Calculated properties

Calculations on monoclinic ordered W0.5Mo0.5N in C2/m, No. 12 (-0.5% uniaxial strain along [010]) with revPBE (remark: doubtful: the average over energy may be far from the value at the Fermi level itself, and can even change the other way) yield a DOS within ~0.4 eV of EF of 0.459 states/eV per atom. With DFT (PBE), we obtain for trigonal Na5Pb2O6 in P-31m, No. 162 a DOS within ~0.4 eV of EF of 0.124 states/eV per atom. With r2SCAN meta-GGA, we obtain for trigonal Nb2Pb4C3Ge3 in P3m1, No. 156 a DOS within ~0.4 eV of EF of 0.403 states/eV per atom. With DFT (PBEsol), we obtain for orthorhombic Ru11Rh in Amm2, No. 38 (-1.2% biaxial strain in the (010) plane) a DOS within ~0.4 eV of EF of 0.795 states/eV per atom, an energy relative to the unstrained structure of 8.730 meV/atom and a mean in-plane normal stress in the tension-positive convention of -9.039 GPa. Calculations on orthorhombic Ti2TaCo6Al3 in Pmm2, No. 25 (+1% biaxial strain in the (001) plane) with DFT (PBEsol) yield a DOS within ~0.4 eV of EF of 0.749 states/eV per atom, a spin polarisation in the vicinity of the Fermi level of -0.25 %, a maximum local spin moment of 0.306 Bohr magnetons, an energy relative to the unstrained structure of 2.117 meV/atom and a mean in-plane normal stress in the tension-positive convention of 2.399 GPa. With DFT (PBE), we obtain for monoclinic Ge4Si5C5 in Cm, No. 8 (-3.6% uniaxial strain along [100]) a DOS within ~0.4 eV of EF of 0.139 states/eV per atom. Calculations on InB7P8 in Pmm2 (at 3 GPa) with r2SCAN+D3(BJ) yield a DOS within ~0.4 eV of EF of 0.079 states/eV per atom. Calculations on rhombohedral TiNbCo4 in R-3m, No. 166 (+2.25% shear strain between [1-100] and [0001]) with DFT (PBEsol) yield a DOS within ~0.4 eV of EF of 1.415 states/eV per atom, an energy relative to the unstrained structure of 2.144 meV/atom and a σ_shear of 2.524 GPa. With r2SCAN meta-GGA, we obtain for filled skutterudite LaRu4P12 (-2.4% biaxial strain in the (111) plane) a DOS within ~0.4 eV of EF of 0.188 states/eV per atom, an energy relative to the unstrained structure of 21.37 meV/atom and a mean in-plane normal stress in the tension-positive convention of -9.502 GPa. Calculations on trigonal Ge2Si9C in P3m1, No. 156 with GFN1-xTB (tight binding) yield a DOS within ~0.4 eV of EF of 0.154 states/eV per atom. Calculations on hexagonal Sr3CrN3 in P63/m, No. 176 (+1% uniaxial strain along [1-100]) with DFT (PBE) yield a DOS within ~0.4 eV of EF of 0.266 states/eV per atom, an energy relative to the unstrained structure of 0.293 meV/atom and a uniaxial stress (tension positive) of 0.547 GPa. Calculations on orthorhombic MnFe2Ni9 in Cmmm, No. 65 (at 6 GPa) with r2SCAN meta-GGA yield a DOS within ~0.4 eV of EF of 0.527 states/eV per atom, a spin polarisation in the vicinity of the Fermi level of -45.89 % and a maximum local spin moment of 3.562 Bohr magnetons. With DFT (PBEsol), we obtain for orthorhombic BaFe2Te3 in Cmcm, No. 63 a DOS within ~0.4 eV of EF of 0.684 states/eV per atom, a spin polarisation in the vicinity of the Fermi level of -6.48 % and a maximum local spin moment of 2.952 Bohr magnetons. With LAK, we obtain for cubic Co2Li11 in I-43m, No. 217 (remark: not the ground state) a DOS within ~0.4 eV of EF of 0.602 states/eV per atom, a spin polarisation in the vicinity of the Fermi level of -49.58 % and a maximum local spin moment of 2.063 Bohr magnetons. Calculations on orthorhombic Mn3Co2NiGe6 in Cmmm, No. 65 with DFT (PBEsol) yield a DOS within ~0.4 eV of EF of 0.640 states/eV per atom, a spin polarisation in the vicinity of the Fermi level of 17.84 % and a maximum local spin moment of 1.720 Bohr magnetons. Calculations on TiPtSe4 in P-3m1 with r2SCAN+rVV10 yield a DOS within ~0.4 eV of EF of 0.263 states/eV per atom. With AM05, we obtain for NbTe2 in Pa-3 a DOS within ~0.4 eV of EF of 1.310 states/eV per atom. With optB88-vdW, we obtain for orthorhombic Cu6SbAsSe8 in Amm2, No. 38 (+1.5% biaxial strain in the (001) plane, other dimensions held) a DOS within ~0.4 eV of EF of 0.530 states/eV per atom, an energy relative to the unstrained structure of 4.172 meV/atom and a mean in-plane normal stress in the tension-positive convention of 1.724 GPa. As measured, unstrained MnS2 (pyrite, Pa-3) has an ordered moment of 5 μB (for Mn). Calculations on MnS2 in Pa-3 (-1.5% uniaxial strain along [111]) with DFT (PBEsol) yield a DOS within ~0.4 eV of EF of 0.636 states/eV per atom, a spin polarisation in the vicinity of the Fermi level of -94.46 %, a maximum local spin moment of 1.116 Bohr magnetons, an energy relative to the unstrained structure of 2.064 meV/atom and a uniaxial stress (tension positive) of -3.081 GPa. Calculations on monoclinic NbMoO4 in C2/m, No. 12 (+2.4% biaxial strain in the (010) plane) with DFT-LDA yield a DOS within ~0.4 eV of EF of 0.290 states/eV per atom. Calculations on trigonal BAlPSb in P3m1, No. 156 (at 4 GPa) with DFT (PBEsol) yield a DOS within ~0.4 eV of EF of 0.105 states/eV per atom. With DFT (PBEsol), we obtain for monoclinic ordered PdGe0.125Si0.875 in Pm, No. 6 (on the lattice of Ni8GeSi7) a DOS within ~0.4 eV of EF of 0.207 states/eV per atom. In the lab, CrSb (P63/mmc) shows an ordered moment of 3.2 μB (for Cr, give or take 0.4, at 25 K, by polarised neutron diffraction, on a single crystal). With DFT (PBEsol), we obtain for NiAs-type chromium antimonide (spins alternating (10-10) planes) a DOS within ~0.4 eV of EF of 0.729 states/eV per atom, a maximum local spin moment of 2.663 Bohr magnetons and a total energy with respect to the ferromagnetically initialized calculation of 101.6 meV per Cr atom. Calculations on monoclinic ferrous chloride (FeCl2) in C2/m, No. 12 (+3% biaxial strain in the (001) plane) with rev-vdW-DF2 (remark: not the ground state; doubtful) yield a DOS within ~0.4 eV of EF of 0.955 states/eV per atom. With DFT-LDA, we obtain for orthorhombic YZr2Ni3Al3 in Ima2, No. 46 a DOS within ~0.4 eV of EF of 0.592 states/eV per atom. With revPBE, we obtain for monoclinic ZrTa2C3 in C2/m, No. 12 (+0.75% biaxial strain in the (001) plane) a DOS within ~0.4 eV of EF of 0.292 states/eV per atom. With PBE+D3(BJ), we obtain for Mg10AlBi in C2 (remark: doubtful: the k-mesh, or the interpolation on it, may be too coarse) a DOS within ~0.4 eV of EF of 0.427 states/eV per atom. With GFN1-xTB (tight binding), we obtain for trigonal Si2CGe in P3m1, No. 156 a DOS within ~0.4 eV of EF of 0.112 states/eV per atom. As measured, unstrained Fe (γ (fcc)) has an ordered moment of 0.7 μB (for Fe, precipitates in fcc copper, 1.5-4.6 K, neutron diffraction). With r2SCAN meta-GGA, we obtain for tetragonal iron (Fe) in I4/mmm, No. 139 (+0.8% uniaxial strain along [100]) a DOS within ~0.4 eV of EF of 1.125 states/eV per atom, a maximum local spin moment of 2.523 Bohr magnetons, an energy relative to the unstrained structure of 0.680 meV/atom and a uniaxial stress (tension positive) of 3.203 GPa. Calculations on tetragonal Ru2Ni2Cu3Al7 in P4mm, No. 99 with r2SCAN meta-GGA yield a DOS within ~0.4 eV of EF of 0.278 states/eV per atom. With DFT (PBEsol), we obtain for monoclinic Ti6CN5 in C2/m, No. 12 (+2% biaxial strain in the (100) plane, other dimensions held) a DOS within ~0.4 eV of EF of 0.376 states/eV per atom, an energy relative to the unstrained structure of 15.61 meV/atom and a mean in-plane normal stress in the tension-positive convention of 12.91 GPa. Calculations on tetragonal CoNi4Si10 in I4/m, No. 87 (at 10 GPa) with SCAN yield a DOS within ~0.4 eV of EF of 0.175 states/eV per atom.